Calculated properties

r2SCAN run on tetragonal Y3Ru2Cd (space group P4/mmm) (remark: doubtful: the average over energy may be far from the value at the Fermi level itself, and can even change the other way) finished: average DOS within approximately ±0.4 eV of the Fermi level = 0.564 states/eV per atom
BEEF-vdW run on hexagonal MnB2 (manganese diboride) (space group P6/mmm) (remark: not the ground state) finished: formation energy per atom = -0.3 eV atom⁻¹ [experiment: formation enthalpy = -94.2 kJ/mol, or -0.325 eV/atom (298 K)]
PET-MAD-S 1.6 (machine-learned potential) run on monoclinic BaSr3In4As2P2 (space group Cm), (2+2) SL finished: volume per atom = 31 Å3/atom
r2SCAN run on Ru2P2SeS (space group Pc), 2 + 2 superlattice finished: conduction-band effective mass = 1.19 m₀
PBEsol run on cubic W3Sn (space group Pm-3n) finished: R at 589 nm = 54.93 %, index of refraction at 589 nm = 4.370, index of refraction at 193 nm = 1.785, optical constant k at λ = 193 nm = 2.235
HSE06+BSE run on 4H-SiC (space group P63mc) finished: BSE refractive index at 589 nm = 2.724 [experiment: refractive index = 2.64 (4H, at 600 nm)]
r2SCAN run on Mg2Ag3In (space group P-3m1) finished: calculated band gap = 0.0 eV
SevenNet-l3i5 (machine-learned potential) run on orthorhombic Sc2NiRuGa2 (space group Pmma), (1+1) SL finished: Voigt–Reuss–Hill shear modulus = 34.88 GPa, Young's modulus (Voigt–Reuss–Hill average) = 95.31 GPa, Poisson's ratio (Voigt–Reuss–Hill average) = 0.366, longitudinal sound velocity v_l (polycrystalline) = 5.001 km/s, polycrystalline transverse sound velocity = 2.297 km/s, Debye temperature (elastic) = 303.9 K
RPA@PBEsol run on MnCo2Ge (space group Fm-3m) (remark: doubtful: it includes the strain energy of another functional's geometry) finished: formation energy per atom = -0.2 eV atom⁻¹ [experiment: formation enthalpy = -127 kJ/mol, or -0.328 eV per atom (give or take 0.031, at 298 K, by direct synthesis calorimetry)]
MACE-MPA-0 (machine-learned potential) run on hexagonal Mg4NiPdAl2 (space group P-6m2), (3+3) SL finished: formation energy per atom = -0.4 eV atom⁻¹
MACE-MPA-0 (machine-learned potential) run on tetragonal Co2ZrSi2 (space group I4/mmm) finished: formation energy per atom = -0.8 eV atom⁻¹
HSE06 run on tetragonal CuAgSc2S4 (space group I-4), (1+1) SL finished: formation energy per atom = -1.3 eV atom⁻¹